| Compound | Space group | Case | Theory | Remark | Volume [Å3/atom] | lab value |
|---|---|---|---|---|---|---|
| GeBiSb3Se7 | P3m1, no. 156 | - | LDA | - | 24.9 | - |
| TaSbO5 | I4mm, no. 107 | - | GGA-PBE | - | 19.0 | - |
| anatase (TiO2) | - | - | GFN1-xTB (tight binding) | - | 10.2 | volume = 11.17 Å³/atom (diffraction) |
| ordered W0.5Mo0.5O3 | P2_1, no. 4 | (001) biaxial strain, ε = +2.4% | GGA-PBEsol | - | 14.0 | - |
| WMo3Se8 | Pmm2 | -0.75% biaxial strain in the (010) plane | optB88-vdW | - | 21.2 | - |
| Ga5InN6 | P31m, no. 157 | (10-10) biaxial strain, ε = +2% | GFN1-xTB (tight binding) | - | 13.9 | - |
| ZrPbSr2O6 | Fm-3m, no. 225 | at 2.5 GPa | SCAN | - | 14.5 | - |
| LiGaAsCl | I212121 | -1% biaxial strain in the (010) plane | GGA-PBE | - | 23.3 | - |
| WPbS2Se2 | P2/m, no. 10 | - | rev-vdW-DF2 | - | 23.0 | - |
| NiSc6Te2 | P-62m, no. 189 | -1.6% axial strain in the [11-20] direction | GGA-PBEsol | - | 20.9 | - |
| HfSiTe | P4/nmm, no. 129 | +1.5% axial strain in the [110] direction | PBE+D3(BJ) | - | 20.9 | unstrained HfSiTe (P4/nmm): volume = 21.84 Å³/atom (diffraction) |
| Pb3STe2 | I4/mmm | -1.2% uniaxial strain along [001] | GGA-PBE | - | 32.8 | - |
| MgHgBi | F-43m | - | PBEsol+SOC | - | 27.9 | - |
| FeCuCl4 | Cmmm, no. 65 | - | GGA-PBEsol | - | 20.0 | - |
| Al5InAs6 | Pmm2, no. 25 | - | SevenNet-0 (machine-learned potential) | - | 24.4 | - |
| TaTiSi4 | Amm2, no. 38 | - | GGA-PBEsol | - | 14.3 | - |
| MgLiRbF4 | P4/mmm, no. 123 | at 4 GPa | LDA | - | 12.9 | - |
| Pt3PdSi4 | Pm | +2.4% biaxial strain in the (100) plane | SevenNet-0 (machine-learned potential) | - | 15.6 | - |
| stannite Cu2ZnGeS4 | I-42m | - | rev-vdW-DF2 | - | 18.9 | - |
| Ni3Pd2PtCo2 | Pmm2, no. 25 | - | GGA-PBEsol | - | 12.2 | - |
| Ti2LaKO6 | Amm2, no. 38 | - | LDA | doubtful | 11.5 | - |
| fluorite HfH2 | Fm-3m, no. 225 | - | rSCAN | - | 8.7 | HfH2 (I4/mmm): volume = 8.79 Å³/atom (diffraction) |
| EuGe2-type SrGe2 | - | - | GGA-PBEsol | - | 24.7 | volume = 25.11 Å³/atom (diffraction) |
| GaAl2N3 | Cm | - | GGA-PBEsol | - | 10.8 | - |
| Lu2TaNbO8 | P2 | - | MACE-MPA-0 (machine-learned potential) | - | 12.1 | - |
| ReMoW2Se8 | Pm, no. 6 | -2.4% axial strain in the [100] direction | PBE+D3(BJ) | - | 20.0 | - |
| ordered Sn0.125Si0.875 | Cm, no. 8 | - | GGA-PBEsol | - | 21.6 | - |
| ScSbGe2Te2 | P4mm, no. 99 | (001) biaxial strain, ε = -1% | GGA-PBEsol | - | 22.9 | - |
| GeO | P4/nmm, no. 129 | at 0.5 GPa | LDA | - | 12.9 | - |
| ordered NiHf0.5Ti0.5O3 | R3, no. 146 | - | r²SCAN | - | 10.6 | - |
| ordered Mg0.5Cd0.5 | Fd-3m, no. 227 | - | GGA-PBE | - | 21.3 | Mg0.5Cd0.5 (Pmma): volume = 21.31 Å³/atom (diffraction) |
| PdNi3 | Cmmm | - | GGA-PBEsol | - | 11.6 | - |